Computed values

PBE0 gives stannite Cu2CdSnS4 (I-42m) (+2.4% uniaxial strain along [001], other dimensions held) a calculated E_g (direct) of 1.844 eV, a strain energy E_s of 3.186 meV/atom and a uniaxial stress (tension positive) of 1.960 GPa. Experimentally, unstrained Cu2CdSnS4 (I-42m) has a band gap of 1.38 eV.
evGW0@r2SCAN predicts that Li3PSe4 (Pmn21) (at 6 GPa) has a calculated E_g (direct) of 3.609 eV.
r2SCAN+D3(BJ) predicts that Fr3LuF6 (I4/m) has a calculated E_g (direct) of 5.322 eV.
evGW@r2SCAN gives CsLi2Cl2I (P21/m) a calculated E_g (direct) of 8.077 eV.
DD-RSH-CAM gives Li4NI (R-3m) (on the lattice of Li4NBr) a calculated E_g (direct) of 3.820 eV.
LDA predicts that sphalerite-type cadmium(II) selenide has a calculated E_g (direct) of 0.407 eV. When it is measured, the band gap is 1.7 eV (sphalerite, 300 K, direct).
r2SCAN gives cadmium(II) sulfide (P63mc) (at 10 GPa) a calculated E_g (direct) of 1.829 eV. Measurements on CdS (sphalerite, F-43m) at ambient pressure find a band gap of 2.42 eV (298 K).
evGW0@r2SCAN predicts that gold monoiodide (C2/m) has a calculated E_g (direct) of 2.500 eV.